DFT results

MgLi2 (100) [Cmcm, No. 63], 12.2 Å film by SevenNet-l3i5 (machine-learned potential) -> specific surface energy 0.37 J/m2
B2 AgSc, Va_Ag (q = 0) defect, 32-atom cell, Sc-rich by MACE-MPA-0 (machine-learned potential) -> formation energy 0.91 eV
ScInN2 [P3m1], (11-20) surface, 3.5 Å film by PET-OMAD-S (machine-learned potential) -> specific surface energy 1.39 J/m2
Hg2Cd4S3Se3 [P1, No. 1], Va_Cd (q = 0) defect (site 4 of 4), 24-atom cell, from the pure elements by r2SCAN -> formation energy 3.89 eV
fluorite-type CuAl2 by PBE -> formation energy -0.18 eV per atom [lab value: CuAl2 (θ, I4/mcm): formation enthalpy -40.2 kJ/mol]
CdMgSi2As4 [I-4, No. 82] by PBEsol -> conduction-band effective mass 0.12 m0
GaAl5In6S6Se6 [P31m, No. 157] by PBE0@PBE -> calculated energy gap 2.57 eV
SnSi2CGe2 [P1], Bi substituting for Sn (next to 2 C and 2 Ge), 1 in 6 by PBEsol -> substitution energy E_sub 0.16 eV
Ga4InSb5 (11-20) [R3m, No. 160], 4.4 Å film by PBEsol -> specific surface energy 0.43 J/m2
magnesium germanium arsenide (110) [I-42d, No. 122], 10.6 Å film by PBEsol -> calculated energy gap 0.87 eV
PZT 50/50 [Amm2, No. 38] by PBE -> volume per atom 14.3 A^3/atom
chromium silicon telluride [R-3, No. 148], two-dimensional (2D) nanosheet, 1 layer by LDA -> conduction-band effective mass 0.61 m0
4H-germanium (0001), 13.4 Å film, hydrogen-capped by MACE-MPA-0 (machine-learned potential) -> surface formation energy with respect to the bulk and H2 molecules 0.295 J/m2
ZnMnCl4 [C2/m, No. 12], two-dimensional (2D) nanosheet, 1 layer by r2SCAN+rVV10 (remark: doubtful: it includes the strain energy of another functional's geometry) -> formation energy -1.49 eV per atom
InSbTe3 [R3m, No. 160], two-dimensional (2D) nanosheet, 2 layers by PBE+D3(BJ) -> energy of cleavage 0.48 J/m2
BiSbSe2Te [R3m, No. 160], two-dimensional (2D) nanosheet, 3 layers by HSE06 (remark: doubtful) -> IP 5.45 eV
Sb2Se2Te, Va_Sb (q = 0) defect (next to 3 Se and 3 Te) in a sheet, under +1.5% of biaxial strain in its plane, 35-atom cell by PBE -> thickness excluding van der Waals radii 6.932 angstrom, average outward breathing displacement of the defect's nearest neighbours 0.004 angstrom, largest host-atom relaxation distance 0.241 angstrom
Na6AuCuO4 [Cmmm], neutral Cu vacancy, 48-atom cell, from the pure elements by PBE -> formation energy 2.53 eV
V3GeN [Cmcm], (110) surface, 11.5 Å film by PBEsol -> specific surface energy 2.56 J/m2
InBi [F-43m] by PET-OMat-S (machine-learned potential) -> volume per atom 40.4 A^3/atom [lab value: InBi (P4/nmm): volume 29.88 Å³/atom (diffraction)]
cubic gallium antimonide (110), 4.3 Å film by PBE0@PBE -> electron affinity χ 3.27 eV [lab value: electron affinity 4.06 eV (single crystal, (110) face, photoelectric threshold minus gap)]
Zn5MgO6 [R3, No. 146] by LDA -> formation energy -1.83 eV per atom
NaLiZn3Te4 [P-43m] by WC -> hole effective mass (harmonic mean over directions) 0.242 m0
aluminum antimonide (110) [F-43m, No. 216], 8.7 Å film by revPBE+D3 -> IP 4.81 eV [lab value: ionisation energy 5.22 eV (single crystal, (110) face, 2e+17 carriers per cm³, 300 K, p-type, photoemission threshold)]